PtMo2Se4Te2 [P-6m2] / DFT-r2SCAN / density of states N(E) averaged over approximately EF ± 0.2 eV 0.240 states/eV per atom
corundum-type Mg4Ta2O9, at 3 GPa / DFT-r2SCAN / mean atomic volume 10.6 Å3/atom [measured: Mg4Ta2O9 (P-3c1) at ambient pressure: volume 10.82 Å³/atom (diffraction)]
WTi2Se6 [P-31m] / SCAN / density of states N(E) averaged over approximately EF ± 0.2 eV 0.203 states/eV per atom / spin polarization near the Fermi level 79.05 % / largest atomic spin magnetic moment 1.551 Bohr magnetons
wurtzite AlN [P63mc], +1.5% shear strain between [1-100] and [11-20] / DFT-HSE06 / electron band mass 0.30 mₑ
SrMg5Sn2O [Cm] / DFT-PBEsol / mean atomic volume 21.2 Å3/atom
SrCaFeGeO6 [F-43m] / BEEF-vdW / mean atomic volume 11.5 Å3/atom
C2H9N4O4As [Cc], at 1 GPa / rVV10 / lowest zone-center optical phonon frequency (negative if imaginary) 39.36 cm⁻¹
C5H7N3O3 [P21/c], at 4 GPa / HSE06+D3(BJ) / calculated direct gap Eg,dir 3.058 eV
V5W2 [R-3m] / optB88-vdW / density of states N(E) averaged over approximately EF ± 0.2 eV 1.264 states/eV per atom
rutile RuO2, +2.25% shear strain between [100] and [001] / TPSS / density of states N(E) averaged over approximately EF ± 0.2 eV 0.542 states/eV per atom
ordered Cd0.8Hg0.2S0.2Te0.8 [R3m] / PET-OMAD-S (machine-learned potential) / E_f -0.35 eV/atom
AlCrRh4Ga2 [P4/mmm] / SevenNet-l3i5 (machine-learned potential) / E_f -0.64 eV/atom
CClN [Pmmn], at 1.5 GPa / LAK / calculated direct gap Eg,dir 6.432 eV
Nb3CoFe2 [P4/mmm] / DFT-r2SCAN / theoretical density 8.540 g/cc / ⟨dNN⟩ 2.664 Å / a 3.084 Å / lattice parameter c 9.186 Å / mean distance d_avg of the 8 nearest atoms from the Co site 2.667 Å
MgPt5Al4 [P4/mmm] / r2SCAN-L / mean atomic volume 14.9 Å3/atom
LaH3 [P63/mmc] / DFT-r2SCAN / E_f -0.69 eV/atom